Simulation summary

Calculations on ordered In0.5Al0.5P0.5As0.5 in P3m1, #156 (-1.5% strain applied along the [1-100] axis) with PBEsol on HSE06 bands + SOC yield a directionally averaged electron mobility at 300 K of 371.6 cm²/(V s), an average electron mobility perpendicular to the stress at 300 K of 420.9 cm²/(V s), a Tr(μ_h)/3 at T = 300 K of 239.4 cm²/(V s), a hole mobility along the stress direction at 300 K of 460.5 cm²/(V s) and a mean transverse hole mobility μ_h (⊥ loading axis, T = 300 K) of 128.8 cm²/(V s).
Calculations on KIrSe2 in P-3m1, #164 with PBEsol on HSE06 bands + SOC yield a directionally averaged electron mobility at 300 K of 178.3 cm²/(V s), an in-plane (basal) electron mobility at 300 K of 221.8 cm²/(V s), an electron mobility (∥ c, 300 K) of 91.31 cm²/(V s), a Tr(μ_h)/3 at T = 300 K of 20.27 cm²/(V s), a basal-plane hole mobility at 300 K of 25.80 cm²/(V s) and an out-of-plane (c-axis) hole mobility at 300 K of 9.226 cm²/(V s).
Calculations on zinc-blende gallium(III) nitride in F-43m, #216 (shear strain of +1.2% between the [110] and [001] directions) with PBEsol on HSE06 bands + SOC yield a directionally averaged electron mobility at 300 K of 2114 cm²/(V s) and a Tr(μ_h)/3 at T = 300 K of 116.8 cm²/(V s). When GaN (zincblende, F-43m) is measured, the hole mobility is 40 cm²/(V s) (8e+16 carriers per cm³, p-type, highest measured). When unstrained GaN (β, F-43m) is measured, the electron mobility is 760 cm²/(V s) (300 K, Hall mobility, relatively pure samples).
Calculations on ordered Ga0.5Al0.5N in P3m1, #156 (-2.4% (10-10) biaxial strain) with PBEsol on HSE06 bands + SOC yield a directionally averaged electron mobility at 300 K of 966.2 cm²/(V s), an average electron mobility μ_e parallel to the strain plane at 300 K of 873.9 cm²/(V s), a μ_e,⊥(300 K) along the strain-plane normal of 1151 cm²/(V s), a Tr(μ_h)/3 at T = 300 K of 72.18 cm²/(V s), a 300 K average hole mobility in the plane of the applied strain of 89.02 cm²/(V s) and a μ_h (300 K, perpendicular to the strained plane) of 38.49 cm²/(V s). When Ga0.5Al0.5N (alloy, P63mc) is measured, the electron mobility is 33.6 cm²/(V s) (film, doped, 1.4e+18 carriers per cm³, 295 K, Hall mobility, van der Pauw Hall effect). When Ga0.5Al0.5N (alloy, wurtzite, P63mc) is measured, the hole mobility is 2.7 cm²/(V s) (film, 2.2e+17 carriers per cm³, p-type, Mg-doped, on AlN/sapphire template).
Calculations on ordered BeS0.5Se0.5 in P-4m2, #115 (-1.6% strain applied along the [110] axis) with PBEsol on HSE06 bands + SOC yield a directionally averaged electron mobility at 300 K of 662.6 cm²/(V s), an electron mobility parallel to the applied stress at 300 K of 497.2 cm²/(V s), an average electron mobility perpendicular to the stress at 300 K of 745.3 cm²/(V s), a Tr(μ_h)/3 at T = 300 K of 307.2 cm²/(V s), a hole mobility along the stress direction at 300 K of 344.8 cm²/(V s) and a mean transverse hole mobility μ_h (⊥ loading axis, T = 300 K) of 288.4 cm²/(V s).
With PBEsol on HSE06 bands + SOC, we obtain for Ga2AlP2As in I-4m2, #119 (-0.75% (001) biaxial strain) a directionally averaged electron mobility at 300 K of 360.8 cm²/(V s), an average electron mobility μ_e parallel to the strain plane at 300 K of 310.4 cm²/(V s), a μ_e,⊥(300 K) along the strain-plane normal of 461.6 cm²/(V s), a Tr(μ_h)/3 at T = 300 K of 371.2 cm²/(V s), a 300 K average hole mobility in the plane of the applied strain of 411.3 cm²/(V s) and a μ_h (300 K, perpendicular to the strained plane) of 291.0 cm²/(V s).
With PBEsol on HSE06 bands + SOC, we obtain for wurtzite zinc telluride (external pressure of 1 GPa) a directionally averaged electron mobility at 300 K of 1235 cm²/(V s), an in-plane (basal) electron mobility at 300 K of 1157 cm²/(V s), an electron mobility (∥ c, 300 K) of 1391 cm²/(V s), a Tr(μ_h)/3 at T = 300 K of 172.1 cm²/(V s), a basal-plane hole mobility at 300 K of 207.4 cm²/(V s) and an out-of-plane (c-axis) hole mobility at 300 K of 101.4 cm²/(V s). Measurements on ZnTe (F-43m) find a hole mobility of 0.01 m²/(V s) (300 K, p-type). Measurements on ZnTe (phase not stated) find an electron mobility of 340 cm²/(V s) (single crystal, n-type, strongly illuminated). Measurements on ZnTe (zincblende, F-43m) at ambient pressure find an electron mobility of 340 cm²/(V s) (300 K).
With PBEsol on HSE06 bands + SOC, we obtain for TiPtSi in F-43m, #216 (external pressure of 12 GPa) a directionally averaged electron mobility at 300 K of 337.9 cm²/(V s) and a Tr(μ_h)/3 at T = 300 K of 70.31 cm²/(V s).
With PBEsol on HSE06 bands + SOC, we obtain for ZrSiC2 in P3m1, #156 (+2.4% (0001) biaxial strain) a directionally averaged electron mobility at 300 K of 600.7 cm²/(V s), an average electron mobility μ_e parallel to the strain plane at 300 K of 887.1 cm²/(V s), a μ_e,⊥(300 K) along the strain-plane normal of 28.01 cm²/(V s), a Tr(μ_h)/3 at T = 300 K of 485.3 cm²/(V s), a 300 K average hole mobility in the plane of the applied strain of 606.5 cm²/(V s) and a μ_h (300 K, perpendicular to the strained plane) of 243.0 cm²/(V s).
With PBEsol on HSE06 bands + SOC, we obtain for GaAl2N3 in Imm2 (+0.75% uniaxial strain along [001]) a directionally averaged electron mobility at 300 K of 540.7 cm²/(V s), an electron mobility parallel to the applied stress at 300 K of 625.4 cm²/(V s), an average electron mobility perpendicular to the stress at 300 K of 498.4 cm²/(V s), a Tr(μ_h)/3 at T = 300 K of 45.49 cm²/(V s), a hole mobility along the stress direction at 300 K of 28.90 cm²/(V s) and a mean transverse hole mobility μ_h (⊥ loading axis, T = 300 K) of 53.78 cm²/(V s).
With PBEsol on HSE06 bands + SOC, we obtain for beryllium telluride in F-43m, #216 (-1.5% strain applied along the [001] axis) a directionally averaged electron mobility at 300 K of 485.8 cm²/(V s), an electron mobility parallel to the applied stress at 300 K of 141.5 cm²/(V s), an average electron mobility perpendicular to the stress at 300 K of 658.0 cm²/(V s), a Tr(μ_h)/3 at T = 300 K of 680.1 cm²/(V s), a hole mobility along the stress direction at 300 K of 730.9 cm²/(V s) and a mean transverse hole mobility μ_h (⊥ loading axis, T = 300 K) of 654.7 cm²/(V s). Experiment gives unstrained BeTe (zincblende, F-43m) a hole mobility of 20 cm²/(V s) (298 K).
With PBEsol on HSE06 bands + SOC, we obtain for c-boron nitride (+2.4% strain applied along the [111] axis) a directionally averaged electron mobility at 300 K of 985.0 cm²/(V s), an electron mobility parallel to the applied stress at 300 K of 839.8 cm²/(V s), an average electron mobility perpendicular to the stress at 300 K of 1058 cm²/(V s), a Tr(μ_h)/3 at T = 300 K of 326.0 cm²/(V s), a hole mobility along the stress direction at 300 K of 165.5 cm²/(V s) and a mean transverse hole mobility μ_h (⊥ loading axis, T = 300 K) of 406.2 cm²/(V s). Experiment gives BN (zincblende, F-43m) an electron mobility of 200 cm²/(V s) (n-type, highest achieved, donor density 6e16 cm-3). Experiment gives unstrained BN (cubic, F-43m) a hole mobility of 500 cm²/(V s) (300 K).
Calculations on ordered Ga0.5Al0.5As in P3m1, #156 with PBEsol on HSE06 bands + SOC yield a directionally averaged electron mobility at 300 K of 3796 cm²/(V s), an in-plane (basal) electron mobility at 300 K of 4352 cm²/(V s), an electron mobility (∥ c, 300 K) of 2684 cm²/(V s), an average electron mobility μ_e parallel to the strain plane at 300 K of 4352 cm²/(V s), a μ_e,⊥(300 K) along the strain-plane normal of 2684 cm²/(V s) and a Tr(μ_h)/3 at T = 300 K of 413.7 cm²/(V s).
With PBEsol on HSE06 bands + SOC, we obtain for KSnH in P2_1/m, #11 a directionally averaged electron mobility at 300 K of 314.5 cm²/(V s) and a Tr(μ_h)/3 at T = 300 K of 43.27 cm²/(V s).
With PBEsol on HSE06 bands + SOC, we obtain for In2BP3 in I-4m2, #119 a directionally averaged electron mobility at 300 K of 175.9 cm²/(V s), an in-plane (basal) electron mobility at 300 K of 210.2 cm²/(V s), an electron mobility (∥ c, 300 K) of 107.3 cm²/(V s), a Tr(μ_h)/3 at T = 300 K of 275.8 cm²/(V s), a basal-plane hole mobility at 300 K of 276.6 cm²/(V s) and an out-of-plane (c-axis) hole mobility at 300 K of 274.3 cm²/(V s).
Calculations on HfAuIn in F-43m, #216 with PBEsol on HSE06 bands + SOC yield a directionally averaged electron mobility at 300 K of 428.2 cm²/(V s), an average electron mobility μ_e parallel to the strain plane at 300 K of 428.2 cm²/(V s), a μ_e,⊥(300 K) along the strain-plane normal of 428.2 cm²/(V s), a Tr(μ_h)/3 at T = 300 K of 86.83 cm²/(V s), a 300 K average hole mobility in the plane of the applied strain of 86.83 cm²/(V s) and a μ_h (300 K, perpendicular to the strained plane) of 86.83 cm²/(V s).